crystal; space group; system; functional; remark; result; experiment
BaYSe₂H; P4/mmm; on the lattice of BaYSe2F; PET-MAD-S 1.6+D3(BJ) (machine-learned potential); -; "shear modulus (Hill average) 29.86 GPa; Young's modulus (Hill average) 73.48 GPa; elastic constant C11 121.2 GPa; elastic constant C12 27.95 GPa; elastic constant C13 8.94 GPa; elastic constant C33 85.31 GPa"; -
Cs2TeO4; I4/mmm; -; HSE; -; calculated band gap 2.50 eV; -
NiAl3; Pmmm; -1.6% biaxial strain in the (001) plane; GGA-PBEsol; doubtful; energy relative to the unstrained cell 3.218 meV/atom; -
Cs3RhO4; I4/mmm; -; HSE; doubtful: it includes the strain energy of another functional's geometry; formation energy -1.02 eV per atom; -
Ti₂NbSe₃Te₃; P3m1; on the lattice of Hf2NbSe3Te3; DFT-LDA; -; density of states within about 0.2 eV of the Fermi level 0.667 states/eV per atom; -
pyrite-type iridium dioxide; -; at 5 GPa; r²SCAN; -; volume 9.7 Å³ per atom; IrO2 (P42/mnm) at ambient pressure: volume = 10.68 Å³/atom (diffraction)
TiNb2AlC2; P63/mmc; +3.38% shear strain between [1-100] and [0001]; DFT-LDA; -; density of states within about 0.4 eV of the Fermi level 0.309 states/eV per atom; -
Al₅PAs₄; Imm2; -; GGA-PBEsol; without LO-TO splitting; highest zone-center phonon 420 cm⁻¹; -
Fe8Si; I4/mmm; spins ferromagnetic; OFR2; -; magnetic moment 0.96 μB per atom; -
Mo₂IrO₆; P-3m1; -; r²SCAN; not the ground state; magnetic moment 0.44 μB per atom; -
SrPbSn₂O₆; P4₂/mcm; -; evGW0@r2SCAN; -; calculated band gap 3.77 eV; -
MgHg₂S₃; P-3m1; on the lattice of MgHg2Se3; r²SCAN; doubtful: the average over energy may be far from the value at the Fermi level itself, and can even change the other way; density of states within about 0.2 eV of the Fermi level 0.348 states/eV per atom; -
tetragonal zirconium oxide; -; +0.75% shear strain between [001] and [110]; r²SCAN; doubtful; hole mass (harmonic mean over directions) 1.520 m_e; -
SiH2Br2; C2/c; -; rVV10; doubtful; electron effective mass 0.56 electron masses; -
Ru₃Ag₂Co₇; P3m1; -; PBEsol+DMFT; -; "largest lasting moment of a d shell in the paramagnet 1.023 μB; largest instantaneous moment of a d shell 1.687 μB; mass enhancement of the quasiparticles 2.266"; -
Nb₅Pb; Cmmm; -; r²SCAN; -; density of states within about 0.2 eV of the Fermi level 0.794 states/eV per atom; -
MnBiO4; I41/amd; spins 90° spiral; HSE; -; magnetic moment 0.00 μB per atom; -
Ta2Ga3; P-1; -; r²SCAN; -; density of states within about 0.2 eV of the Fermi level 0.379 states/eV per atom; -
Mg₂Ti₄CN; P-3m1; -2% uniaxial strain along [0001]; HSE; -; calculated band gap 0.00 eV; -
MgC₂ (magnesium acetylide); P4₂/mnm; +1.5% biaxial strain in the (100) plane; HLE17; doubtful; hole mass (harmonic mean over directions) 2.664 m_e; -
CsMoSO6; P312; -; WC; doubtful: it includes the strain energy of another functional's geometry; formation energy -1.50 eV per atom; -
Ba₃ZnP₂O; P4/mmm; -; GGA-PBEsol; -; lowest optical phonon at the zone centre (negative if imaginary) -127.1 cm⁻¹; -
rhombohedral Bi2Se3; R-3m; -1.5% uniaxial strain along [1-100]; revM11; -; calculated band gap 5.40 eV; unstrained Bi2Se3 (tetradymite, R-3m): band gap = 0.27 eV (298 K)
Fe₂N (diiron nitride); P-31m; -; SCAN; -; "density of states within about 0.2 eV of the Fermi level 0.771 states/eV per atom; spin polarisation near the Fermi level -38.24 %; largest spin moment on one atom 2.052 μB"; Fe2N (Pbcn): ordered moment = 0.06 μB (for Fe, average moment per Fe)